Calculated properties

SrPdRhGe2 (I-4m2) by PBEsol -> mean atomic volume 18.9 Å³/atom
Ba2CuO2F (R-3m), ε_biax = +2% in the (0001) plane by PBEsol -> mean atomic volume 21.2 Å³/atom
TiTaCo2Si2 (Amm2), ε_biax = -1.2% in the (010) plane by r2SCAN+SOC -> mean atomic volume 12.9 Å³/atom
RbBrF2 (P6_3/mmc) by PBEsol -> mean atomic volume 27.0 Å³/atom
ScSb3Se4Te2 (Pm) by LDA -> mean atomic volume 26.8 Å³/atom
InAl4As3Sb2 (Imm2) by r2SCAN -> mean atomic volume 26.5 Å³/atom
MgY4Se7 (Cm), +3% uniaxial deformation along [010] by PBEsol -> mean atomic volume 24.6 Å³/atom
stannite Cu2HgSnSe4, +1.5% uniaxial deformation along [110] by SevenNet-l3i5+D3(BJ) (machine-learned potential) -> mean atomic volume 24.6 Å³/atom; vs experimental value: unstrained Cu2HgSnSe4 (I-42m): volume = 24.25 Å³/atom (diffraction)
Ti4Bi2Sb5As (Amm2), ε_biax = +2.4% in the (010) plane by r2SCAN+D3(BJ)-ATM -> mean atomic volume 22.1 Å³/atom
Pd2Ni2GeSi (P4mm) by HSE06 -> mean atomic volume 12.9 Å³/atom
Sc4CN (P2/m) by HSE06 -> mean atomic volume 16.8 Å³/atom
α-GeTe (R3m) by r2SCAN+rVV10 -> mean atomic volume 27.2 Å³/atom; vs experimental value: GeTe (Fm-3m): volume = 27.16 Å³/atom (diffraction)